MACE-MPA-0 (machine-learned potential) run on monoclinic Nb6V in C2/m finished: cell volume per atom = 17.6 Å^3/atom
PET-MAD-S 1.6 (machine-learned potential) run on wurtzite MgO in P6_3mc finished: cell volume per atom = 11.8 Å^3/atom [measured: MgO (Fm-3m): volume = 9.35 Å³/atom (300 K, diffraction)]
DFT-LDA run on Cs3KH4 in Pm-3m finished: cell volume per atom = 27.0 Å^3/atom
GGA-PBEsol run on tetragonal TaNi6Sn in P4/mmm finished: cell volume per atom = 12.2 Å^3/atom
vdW-DF2 run on BaZnCu in P-6m2 finished: cell volume per atom = 29.6 Å^3/atom
r²SCAN run on cubic HfAuIn in F-43m finished: cell volume per atom = 22.2 Å^3/atom
r²SCAN-L run on tetragonal PtCu2Ga in P4/mmm finished: cell volume per atom = 13.4 Å^3/atom
GGA-PBEsol run on monoclinic CsRb3Pb4Br12 in Pm finished: cell volume per atom = 35.2 Å^3/atom
HSE03 run on chalcopyrite ZnSiP2 finished: cell volume per atom = 19.1 Å^3/atom
mBEEF run on rhombohedral GaAlB2N4 in R3m finished: cell volume per atom = 8.3 Å^3/atom
HSE run on InNbO4 in Cmcm finished: cell volume per atom = 14.9 Å^3/atom [measured: InNbO4 (P2/c): volume = 11.96 Å³/atom (diffraction)]
AM05 run on bcc Ta finished: cell volume per atom = 17.6 Å^3/atom [measured: volume = 18.01 Å³/atom (diffraction)]
MACE-MPA-0 (machine-learned potential) run on K3TaSeTe3 in R3m finished: cell volume per atom = 39.7 Å^3/atom
r²SCAN run on orthorhombic WP, ε_[100] = -2%, uniaxial finished: cell volume per atom = 14.4 Å^3/atom [measured: unstrained WP (Pnma): volume = 14.39 Å³/atom (diffraction)]
AM05 run on Sn3Ge8C in P3m1 finished: cell volume per atom = 24.1 Å^3/atom
r²SCAN+rVV10 run on cubic Mn3Ge in Fm-3m finished: cell volume per atom = 13.7 Å^3/atom
r²SCAN+D3(BJ) run on Cu2ZrCl6 in R3 finished: cell volume per atom = 23.0 Å^3/atom
GGA-PBEsol run on β′-MoO3 in P21/c, -2% biaxial strain in the (001) plane finished: cell volume per atom = 13.1 Å^3/atom [measured: unstrained MoO3 (P21/c): volume = 13.34 Å³/atom (diffraction)]
GGA-PBEsol run on MgTe in F-43m, -1.2% uniaxial strain along [110] finished: cell volume per atom = 33.2 Å^3/atom [measured: unstrained MgTe (P63mc): volume = 33.00 Å³/atom (diffraction)]
r²SCAN run on rhombohedral In3Al2As3P2 in R3m finished: cell volume per atom = 25.1 Å^3/atom
GGA-PBEsol run on hexagonal ScAgGa in P-6m2, ε_[1-100] = +1.5%, uniaxial finished: cell volume per atom = 18.0 Å^3/atom
PET-OMat-S (machine-learned potential) run on chalcopyrite AgAlS2 in I-42d finished: cell volume per atom = 21.6 Å^3/atom [measured: volume = 20.80 Å³/atom (diffraction)]
r²SCAN+rVV10 run on orthorhombic TaMoSi2 in Pmm2 finished: cell volume per atom = 15.2 Å^3/atom
PET-OMat-S (machine-learned potential) run on tetragonal SrRuO3 in I4/mcm, -0.5% equibiaxial strain in (110) finished: cell volume per atom = 12.3 Å^3/atom [measured: unstrained SrRuO3 (Pnma): volume = 12.08 Å³/atom (diffraction)]
GGA-PBEsol run on orthorhombic ordered Ba2Sb0.75P0.25 in Amm2 finished: cell volume per atom = 39.2 Å^3/atom
GGA-PBEsol run on monoclinic Hg4S2SeTe in C2/m finished: cell volume per atom = 22.6 Å^3/atom
GGA-PBEsol run on monoclinic ordered Sn0.5Ge0.5Se in Cm finished: cell volume per atom = 23.9 Å^3/atom
r²SCAN run on In7As2Sb5 in R3m, -1.5% uniaxial strain along [11-20] finished: cell volume per atom = 33.1 Å^3/atom
PET-OMat-S (machine-learned potential) run on rhombohedral ordered In0.2Al0.8N in R3m finished: cell volume per atom = 11.7 Å^3/atom
r²SCAN run on monoclinic In3Al3As4Sb2 in Cm finished: cell volume per atom = 27.7 Å^3/atom
r²SCAN run on HfGaSi in Imma finished: cell volume per atom = 16.0 Å^3/atom
GGA-PBEsol run on cubic FrSrF3 in Pm-3m finished: cell volume per atom = 21.5 Å^3/atom